Calculated properties

Task: estimate the PBE+U result for Cr3Tl2Se6O18 in P1.
Answer: volume 17 Å³/atom

Task: estimate the HSE06@PBE result for In$_4$S$_2$SeTe in Pm ((001) plane strained biaxially by -2.25%).
Answer: calculated band gap 0.6 eV

Task: estimate the MACE-MPA-0 (machine-learned potential) result for FeCrSiGe in P21 (+1% biaxial strain in the (100) plane, other dimensions held).
Answer: energy relative to the unstrained cell 2.292 meV/atom and mean in-plane stress, positive in tension 2.886 GPa

Task: estimate the DFT (PBEsol) result for BaHfO$_6$SrZr in F$\bar{4}$3m.
Answer: formation energy -3.4 eV/atom

Q: What does DFT (r2SCAN) give for CdPbSSe in P3m1?
A: The volume is 25 Å³/atom.

Q: What does PET-OMAD-S (machine-learned potential) give for potassium tetrachloropalladate(II) in P4/mmm ((100) plane strained biaxially by +1.2%)?
A: The energy relative to the unstrained cell is 0.791 meV/atom and the mean in-plane stress, positive in tension is 0.354 GPa.

Q: What does DFT (LDA) give for AlB2-type tungsten diboride?
A: The bulk modulus is 355 GPa.
Measurements on WB2 (P63/mmc) find a bulk modulus of 349 GPa (powder, ultrasonic).

Task: estimate the PET-OMat-S (machine-learned potential) result for AlC$_4$SiTa$_6$ in P$\bar{6}$m2 (remark: without LO-TO splitting).
Answer: highest zone-center phonon 642 cm-1

Task: estimate the DFT (PBE) result for Fe$_2$Mn$_2$Ni$_3$Pd in Pmmm (under uniaxial strain of -0.75% in the [010] direction).
Answer: volume 12 Å³/atom

Q: What does MACE-MPA-0 (machine-learned potential) give for Ca$_2$InO$_6$Ta in P4/mmm?
A: The volume is 14 Å³/atom.

Task: estimate the DFT (PBE) result for Sr3ZrTi2O9 in P4/mmm (remark: doubtful: it includes the strain energy of another functional's geometry).
Answer: formation energy -3.1 eV/atom

Q: What does DFT (PBEsol) give for B2 RuZr in Pm$\bar{3}$m (constrained to the CuZr lattice)?
A: The density of states within about 0.2 eV of the Fermi level is 0.296 states/eV per atom, the mean Fermi velocity is 6.425 10⁵ m/s, the shear modulus (Hill average) is 86.80 GPa, the Young's modulus (Hill average) is 228.2 GPa, the elastic constant C11 is 364.8 GPa and the elastic constant C12 is 125.3 GPa.

Q: What does PBE+D3(BJ) give for Bi$_3$In$_5$ in R3m (constrained to the Bi$_3$Sb$_5$ lattice)?
A: The density of states within about 0.2 eV of the Fermi level is 0.558 states/eV per atom.

Q: What does Buckingham (force field) give for columbite titanium dioxide ((010) plane strained biaxially by +2.4%)?
A: The volume is 10 Å³/atom.
Measurements on unstrained TiO2 (P42/mnm) find a volume of 10.41 Å³/atom (diffraction).

Q: What does DFT (PBE) give for an isolated sheet of tantalum disulfide (constrained to the HfS$_2$ lattice)?
A: The density of states within about 0.2 eV of the Fermi level is 0.744 states/eV per atom.

Q: What does LAK give for C$_2$TaTi in R$\bar{3}$m?
A: The density of states within about 0.2 eV of the Fermi level is 0.271 states/eV per atom and the mean Fermi velocity is 7.495 10⁵ m/s.